First-principles data

- GeBiInTe4 [I-4m2]: PBE (remark: doubtful) average DOS within approximately ±0.2 eV of the Fermi level 0.289 states/eV per atom
- ZrTiSiGe [Pmm2], uniaxially strained by -1.5% along [100]: PBEsol average DOS within approximately ±0.2 eV of the Fermi level 0.516 states/eV per atom, mean Fermi velocity ⟨vF⟩ 3.820 10⁵ m/s, energy relative to the unstrained structure 1.958 meV per atom, uniaxial stress (+ tensile, − compressive) -2.360 GPa
- TiNbN2 [P-6m2]: SevenNet-l3i5 (machine-learned potential) elastic stiffness constant C44 85.34 GPa, Hill-averaged Poisson ratio 0.314, longitudinal sound velocity vl (polycrystalline) 8.146 km s⁻¹, transverse wave speed cT in a polycrystalline solid 4.246 km s⁻¹, Debye temperature ΘD from the average sound velocity 647.7 K
- Ga3P2As [Imm2]: GFN1-xTB (tight binding) Debye temperature ΘD from the average sound velocity 341.9 K
- CoNiO2 [P2/m]: PBE (remark: doubtful: the run may have ended in a false, metastable or unconverged electronic or spin state) average DOS within approximately ±0.4 eV of the Fermi level 0.831 states/eV per atom, maximum atom-resolved spin moment 2.404 Bohr magnetons
- Nb2CS2, ultrathin sheet, uniaxial Δa/a0 = +1%, with a the shortest lattice vector: PBE average DOS within approximately ±0.2 eV of the Fermi level 0.280 states/eV per atom
- SnGeTe2 [Pmn21]: MACE-MPA-0 (machine-learned potential) (remark: doubtful: it includes the strain energy of another functional's geometry) E_f -0.17 eV atom⁻¹
- Hg5S3SeTe [Imm2]: rev-vdW-DF2 computed energy gap 0.00 eV
- B2 TiPt [Pm-3m]: PBE length of lattice vector a 3.177 Å, ρ_calc 12.58 g/cc, average nearest-neighbor distance ⟨dNN⟩ 2.752 Å [measured: a = 3.192 Å (diffraction)]
- Ni3Co3Al2 [P-6m2]: vdW-DF2 average DOS within approximately ±0.2 eV of the Fermi level 1.224 states/eV per atom, spin polarization around the Fermi energy -74.82 %, maximum atom-resolved spin moment 1.336 Bohr magnetons
- ordered Sc0.5Ga0.5N [P4/mmm]: HSE06 computed direct band gap 1.518 eV
- GeBi4Te7 [P-3m1], uniaxially strained by -0.5% along [0001]: rev-vdW-DF2 mean lateral strain ε_lat 0.128 %
- TlMnW2O8 [P2/c]: PBE+U atomic volume 13.5 A^3/atom
- Cs2LiInBr6 [P4/mmm], P4/mmm ordering, 33% unlike pairs: optB86b-vdW (remark: doubtful: it includes the strain energy of another functional's geometry) total energy with respect to the Fm-3m-ordered phase 64.24 meV per atom
- LiPSe2 [Cm]: PBEsol lowest zone-center optical phonon frequency (negative if imaginary) 37.88 1/cm
- HfTiO4 [I-4m2], +2.25% shear strain between [110] and [001]: PBE (remark: doubtful) hole effective mass mh* harmonically averaged over directions 2.574 mₑ
- In2GaP3 [P3m1], (0001) plane strained biaxially by +2%: HSE06@PBE (remark: doubtful: a single step from semilocal orbitals may not be sound here) computed energy gap 0.80 eV
- RuIrCu6Al8 [Cmmm]: PBE atomic volume 13.5 A^3/atom
- Na2TaNbO6 [R3], (0001) plane strained biaxially by +2%: PBEsol atomic volume 12.2 A^3/atom
- wurtzite GaN [P63mc], at 3 GPa: PBE computed energy gap 1.83 eV [measured: GaN (hexagonal, P63mc) at ambient pressure: band gap 3.4 eV]
- MnCo3 [R-3m]: PBEsol average DOS within approximately ±0.2 eV of the Fermi level 1.268 states/eV per atom, mean Fermi velocity ⟨vF⟩ 2.637 10⁵ m/s, spin polarization around the Fermi energy -39.65 %, maximum atom-resolved spin moment 2.609 Bohr magnetons [measured: Co0.75Mn0.25 (alloy, Fm-3m): ordered moment 0.6 μB (for Co, average moment)]
- MnNiP [Pnma]: PBE E_f -0.56 eV atom⁻¹
- Ga5Al3P4As4 [P1], lattice fixed to that of In5Al3P4As4: PBEsol lowest zone-center optical phonon frequency (negative if imaginary) 66.67 1/cm
- MgCd2GeO4 [P3m1]: PBEsol+U average DOS within approximately ±0.2 eV of the Fermi level 0.113 states/eV per atom